## AuNiTa2 (space group P4mm)
PBEsol results
formation energy: -0.17 eV per atom

## ZnVCaF6 (space group P312), under biaxial strain of +3.6% in the (0001) plane, other dimensions fixed
PBEsol results
lowest optical phonon at the zone centre (negative if imaginary): 120.5 cm⁻¹

## YLiSSe (space group R3m)
WC results
calculated band gap: 1.69 eV

## GaAl3N2P2 (space group P3m1)
r²SCAN+SOC results
calculated band gap: 0.00 eV

## sodium bismuth titanate (space group R3), cell parameters taken from NaBiHf2O6
HSE06 results
mean distance to the nearest neighbour: 1.946 Å
mean distance from the Ti site to its 6 nearest neighbours: 2.066 Å

## ScGa2 (space group P6/mmm)
MS0 results
volume: 17.5 Å³ per atom
experimental value: ScGa2 (Imma): volume 18.06 Å³/atom (diffraction)

## Au2SiS3 (space group Cmc21), on the lattice of Ag2SiS3
HISS results
calculated smallest direct gap: 2.613 eV

## ordered GaAs0.5Sb0.5 (space group Cm), uniaxially strained by +1.5% along [100]
PBEsol results
lowest optical phonon at the zone centre (negative if imaginary): 46.29 cm⁻¹